First-principles data

1. Cu2CdIn2S5 [Cm, no. 8]: HSE06 hybrid DFT calculated band gap 1.01 eV
2. Pd5Ag4 [I4/mmm, no. 139]: r2SCAN meta-GGA resistivity at 300 K of a square wire 8 nm wide in r2SCAN, with any correction for spin-orbit coupling 15.1 μΩ cm, Drude lifetime of the electrons at 300 K in r2SCAN, with any correction for spin-orbit coupling 37.5 fs, phonon-limited resistivity at 77 K by Ziman's formula in r2SCAN, with any correction for spin-orbit coupling 0.69 μΩ cm, plasma energy in r2SCAN, with any correction for spin-orbit coupling 5.81 eV, rise of the phonon-limited resistivity with temperature at 300 K in r2SCAN, with any correction for spin-orbit coupling 0.352 % per K, ratio of the highest to the lowest resistivity by direction in r2SCAN, with any correction for spin-orbit coupling 1.33
3. YNi4Ge2 [P42/mnm], (210) surface, no spin: r2SCAN meta-GGA work function 3.93 eV
4. full-Heusler Co2VSn: r2SCAN meta-GGA largest atomic moment 1.20 μB, magnetisation 0.66 T, size of the spin polarisation at Fermi level 100 %, lead of parallel spins over the best other order 82 meV per magnetic atom [measured: saturation moment per atom 0.302 μB (L2_1 Heusler)]
5. ErNiSb2 [P4/nmm]: r2SCAN meta-GGA (remark: 4f moments left out) magnetic moment 0.00 μB/atom
6. Ho2Tm2Ir3 [R-3m, no. 166]: r2SCAN meta-GGA (remark: 4f moments left out) magnetic moment 0.00 μB/atom
7. Ca2Ge7O16 [P-4b2]: r²SCANh volume 11.9 Å³/atom [measured: volume 11.92 Å³/atom (295 K, diffraction)]
8. orthorhombic triiron boride [Pnma, no. 62], (121) surface plane: r2SCAN meta-GGA surface energy 2.73 J/m2
9. Mn5GeSi2 [Amm2, no. 38]: r2SCAN meta-GGA ratio of the second-greatest to the greatest of the three principal plasma energies 0.75, share of sunlight that a flat surface absorbs 46 %, transmittance of daylight through a film 10 nm thick 24 %, plasmonic quality −ε1/ε2 at 633 nm 0.00, reflectance at 633 nm 55 %, contrast of the reflectance between polarisations at 633 nm 5 points
10. B31 rhodium monogermanide: r²SCAN, Reuss's bound at 300 K Reuss bulk modulus at 300 K by r2SCAN 150.3 GPa
11. hexagonal Ni3Sn: DFT (PBEsol) bulk modulus 191 GPa
12. Zn2SiS4 [I-4, no. 82], temperature: 300: Boltzmann equation in r²SCAN mean lattice thermal conductivity in r2SCAN at 300 K 11.0 W/(m K), lattice thermal conductivity in its worst direction at 300 K by the Boltzmann equation in r2SCAN 10.50 W/(m K), ratio of the best direction's lattice thermal conductivity to the worst's at 300 K by the Boltzmann equation in r2SCAN 1.07, mean width of the phonons, as a share of their frequency, at 300 K by the Boltzmann equation in r2SCAN 1.11 %, share of the lattice thermal conductivity that is tunnelling between modes at 300 K by the Boltzmann equation in r2SCAN 0.71 %
13. KGe3As3 [Pnma]: r2SCAN meta-GGA volume 26.9 Å³/atom
14. FeIr7 [Fm-3m, no. 225]: r2SCAN meta-GGA bulk modulus 345 GPa
15. Cd3Ti2O7 [Cmc21, no. 36], temperature: 300, mass of: Cd, mass: 40.0: Boltzmann equation in r²SCAN, with Cd's mass set to 40 share of the lattice thermal conductivity that is tunnelling between modes at 300 K by the Boltzmann equation in r2SCAN, with one element's mass changed 31.43 %, share of the heat-carrying phonons' scattering that is by four-phonon collisions at 300 K by the Boltzmann equation in r2SCAN, with one element's mass changed 11.7 %, free path beyond which half of the heat is carried at 300 K by the Boltzmann equation in r2SCAN, with one element's mass changed 22.9 nm, lattice thermal conductivity along a at 300 K by the Boltzmann equation in r2SCAN, with one element's mass changed 3.20 W/(m K), lattice thermal conductivity along b at 300 K by the Boltzmann equation in r2SCAN, with one element's mass changed 3.08 W/(m K), lattice thermal conductivity along c at 300 K by the Boltzmann equation in r2SCAN, with one element's mass changed 2.94 W/(m K)
16. SrMg2(AsO4)2 [R-3, no. 148]: DD-r²SCANH with spin-orbit coupling excess of the least direct gap over the band gap by DD-r2SCANH 0.06 eV